Simulation summary

FeSb₂, (001)-oriented film, ~8 Å thick, outermost Fe replaced by Ni
functional: PBE
E_vac − E_F: 4.4 eV

rock salt LiCl [Fm-3m, No. 225], (110) surface, 10.7 Å slab
functional: HSE06@PBE
electron affinity: 1.3 eV

3R-MoSe2 [R3m], sheet, 1 layer
functional: HSE06@PBE
calculated bandgap energy: 2.1 eV
expt.: MoSe2 (R3m): optical gap 1.54 eV (nanostructure, 1 layer, photoluminescence)

tetragonal BaCuCoAs₂ [I-4m2, No. 119], (100) surface, 6.2 Å slab
functional: PBE
magnetization M: 0.0 μB/atom

β-MoSi₂ [P6₂22, No. 180], (11-20) surface, 3.8 Å slab
functional: r2SCAN+D3(BJ)
calculated bandgap energy: 0.0 eV

orthorhombic TaWGeSi₃ [Amm2, No. 38], (010) surface, 9.2 Å slab
functional: MS2
density of states within about 0.2 eV of the Fermi energy: 0.523 states/eV per atom

trigonal TiPtS₄ [P-3m1, No. 164]
functional: PBE+D3(BJ)
a-axis lattice constant: 3.477 angstrom
c: 10.43 angstrom

monoclinic ordered GeS₀.₅Se₀.₅ [P2₁/m, No. 11], two-dimensional (2D) nanosheet, 1 layer thick
functional: HSE06@PBE
ionisation energy: 4.8 eV
expt.: GeS0.5Se0.5 (alloy, Pnma): ionisation energy 5.6 eV (XPS)

hexagonal Ca₃Ag₃As₂P [P-6, No. 174]
functional: PET-MAD-S 1.6 (machine-learned potential)
incompressibility: 66 GPa

orthorhombic CsRbSiBrI₅ [Imm2, No. 44]
functional: HSE06@PBE
calculated bandgap energy: 0.9 eV

Sc3In2N5 [C2/m], (110) surface, 9.1 Å film
functional: r2SCAN
surface energy γ: 2.4 J/m2

rhombohedral GeIn₂Te₄ [R3m, No. 160], Br(Te) (next to 3 Ge and 3 In), with 6.25% bromine
functional: LDA
remark: doubtful: the average over energy may be far from the value at the Fermi level itself, and can even change the other way
density of states within about 0.4 eV of the Fermi energy: 0.262 states/eV per atom

W3MoS5Se3 [Pm]
functional: GFN1-xTB (tight binding)
remark: doubtful: it relaxed to a cell whose proportions differ from the given one's by over 8%
atomic volume: 18 A^3/atom

orthorhombic K₂MnTe₂ [Ibam, No. 72], Sb(Te), with 12.5% antimony
functional: PBE
total spin moment per cell: 19 μB
maximum atom-resolved spin moment: 4.085 μB

rhombohedral InAlS₃ [R-3, No. 148]
functional: LDA
calculated widest gap in the density of states around E_F: 1.061 eV
calculated energy gap between occupied and unoccupied states: 1.061 eV

wurtzite ZnS [P63mc], (10-10) surface, 10.0 Å film
functional: LAK
electron affinity: 3.4 eV
expt.: ZnS (cubic, F-43m): electron affinity 3.9 eV (298 K)